Simulation summary

With DFT (r2SCAN), we obtain for MnCoFe2 (space group P4/mmm) (3 + 3 superlattice) (remark: doubtful: it includes the strain energy of another functional's geometry) a formation enthalpy of 0.03 eV/atom.

With MS-B86bl, we obtain for GaIr₂W (space group P4/mmm, no. 123) (remark: doubtful: it includes the strain energy of another functional's geometry) a formation enthalpy of -0.39 eV/atom.

With vdW-DF-C09, we obtain for ordered YSn₀.₅Ge₀.₅ (space group Amm2, no. 38) ((1,1) superlattice) (remark: doubtful: it includes the strain energy of another functional's geometry) a formation enthalpy of -0.90 eV/atom.

Calculations on Nb2CrIr (space group P4/mmm) with DFT-PBEsol yield a formation enthalpy of -0.22 eV/atom.

With PET-OMAD-S+D3(BJ) (machine-learned potential), we obtain for SnMgN₂ (space group Cm, no. 8) a formation enthalpy of -0.50 eV/atom.

With rSCAN, we obtain for HgZnBa₂O₄ (space group P2/m, no. 10) ((1,1) superlattice) a formation enthalpy of -1.90 eV/atom.

With PET-OMAD-S (machine-learned potential), we obtain for Sn₂GaHf (space group I4/mmm, no. 139) a formation enthalpy of -0.20 eV/atom.

Calculations on PtPdSr₆Ba₄ (space group Pmmm, no. 47) ((1,1) superlattice) with MACE-MPA-0 (machine-learned potential) yield a formation enthalpy of -0.29 eV/atom.

Calculations on Lu2NbVCo8 (space group P-4m2) (1 + 1 superlattice) with DFT (r2SCAN) (remark: doubtful) yield a formation enthalpy of -0.07 eV/atom.

With MS-B86bl, we obtain for InTi₃ (space group Pmmn, no. 59) (remark: doubtful: it includes the strain energy of another functional's geometry) a formation enthalpy of -0.18 eV/atom.

With MACE-MPA-0 (machine-learned potential), we obtain for Sr₂H₂O₂ClBr (space group P3m1, no. 156) a formation enthalpy of -2.23 eV/atom.

Calculations on CoPt₂W (space group Cmcm, no. 63) with SevenNet-l3i5 (machine-learned potential) yield a formation enthalpy of -0.23 eV/atom.

Calculations on RuFeN₄ (space group P2₁2₁2, no. 18) ((2,2) superlattice) with DFT (r2SCAN) (remark: doubtful) yield a formation enthalpy of 0.26 eV/atom.

Calculations on FrCsPtH2 (space group P4/nmm) (4 + 4 superlattice) with PET-MAD-S 1.6+D3(BJ) (machine-learned potential) yield a formation enthalpy of -0.36 eV/atom.

With DFT (LDA), we obtain for hafnon (HfSiO₄) (remark: doubtful: it includes the strain energy of another functional's geometry) a formation enthalpy of -3.65 eV/atom. Experimentally, HfSiO4 (I41/amd) has a formation enthalpy of -3.542 eV/atom (powder, 298 K, drop solution calorimetry).

With SevenNet-0 (machine-learned potential), we obtain for Zr2NbVC2N2 (space group P2/m) (2 + 2 superlattice) a formation enthalpy of -0.95 eV/atom.

With RPA@PBEsol, we obtain for GaCoMn₂ (space group F-43m, no. 216) (remark: doubtful: it includes the strain energy of another functional's geometry) a formation enthalpy of -0.23 eV/atom.

Calculations on AlPd₃ (space group Pm-3m, no. 221) with OFR2 yield a formation enthalpy of -0.59 eV/atom.

With vdW-DF, we obtain for ordered Hf₀.₅Zr₀.₅C (space group P6₃/mmc, no. 194) (remark: doubtful: it includes the strain energy of another functional's geometry) a formation enthalpy of -0.96 eV/atom.

With LAK, we obtain for Y4AgAuMg2 (space group P4/mmm) (1 + 1 superlattice) (remark: doubtful: it includes the strain energy of another functional's geometry) a formation enthalpy of -0.28 eV/atom.

With DFT (r2SCAN), we obtain for YLiMg₂ (space group P4/mmm, no. 123) ((3,3) superlattice) a formation enthalpy of -0.07 eV/atom.

With hybrid DFT (HSE06), we obtain for WBC (space group P2/m, no. 10) ((1,1) superlattice) a formation enthalpy of 0.09 eV/atom.

Calculations on Ag₂CaSrAs₂ (space group P-3m1, no. 164) with DFT (r2SCAN) yield a formation enthalpy of -0.90 eV/atom.

With MS-B86bl, we obtain for AgCuRb₄P₂ (space group Amm2, no. 38) ((2,2) superlattice) (remark: doubtful: it includes the strain energy of another functional's geometry) a formation enthalpy of -0.27 eV/atom.